Task: estimate the DFT (LDA) result for an atomically thin sheet of Sb2SeTe2 (both in-plane lattice constants changed by +1.2%) (remark: without LO-TO splitting).
Answer: highest Γ-point phonon frequency 183 1/cm

In experiments on CuO (monoclinic tenorite, C2/c), the highest zone-centre phonon is 633.5 cm⁻¹ (powder, in situ Raman).
Task: estimate the DFT (PBEsol) result for CuO (P63mc) (remark: without LO-TO splitting).
Answer: highest Γ-point phonon frequency 513 1/cm

Task: estimate the DFT (PBE) result for ordered In0.5Ga0.5BN2 (P-42m, tetragonal) (remark: without LO-TO splitting).
Answer: highest Γ-point phonon frequency 883 1/cm

Task: estimate the DFT (LDA) result for Ge3Sb4 (P6_3/m, hexagonal) (remark: without LO-TO splitting).
Answer: highest Γ-point phonon frequency 218 1/cm

Task: estimate the rigid-ion Morse (force field) result for ordered MnZr0.5Ti0.5O3 (R3, rhombohedral) (remark: not the ground state; without LO-TO splitting).
Answer: highest Γ-point phonon frequency 783 1/cm

Q: What does PET-OMat-S (machine-learned potential) give for MoNb (Cmmm, orthorhombic) (remark: without LO-TO splitting)?
A: The highest Γ-point phonon frequency is 233 1/cm.

Task: estimate the r²SCAN+D3(BJ) result for ordered Hf0.25Zr0.75O2 (P-42m, tetragonal) (biaxially strained by -3% in the (110) plane) (remark: without LO-TO splitting).
Answer: highest Γ-point phonon frequency 742 1/cm

Q: What does AM05 give for Mg2SnSiO6 (Cm) (remark: without LO-TO splitting)?
A: The highest Γ-point phonon frequency is 931 1/cm.

Task: estimate the MACE-MPA-0 (machine-learned potential) result for Al2PtNiRu (I4mm, tetragonal) (remark: without LO-TO splitting).
Answer: highest Γ-point phonon frequency 333 1/cm

Q: What does MACE-MPA-0 (machine-learned potential) give for cubic Na3SbSe4 (I-43m, cubic) (ε_biax = +2% in the (001) plane, all other strains zero) (remark: without LO-TO splitting)?
A: The highest Γ-point phonon frequency is 228 1/cm.

Q: What does PET-OMAD-S (machine-learned potential) give for hexagonal perovskite MgCsCl3 (biaxially strained by -3% in the (0001) plane) (remark: without LO-TO splitting)?
A: The highest Γ-point phonon frequency is 384 1/cm.

Task: estimate the DFT (LDA) result for TlSe-type TlInS2 (I4/mcm) (+4.5% shear strain between [001] and [100]) (remark: without LO-TO splitting).
Answer: highest Γ-point phonon frequency 336 1/cm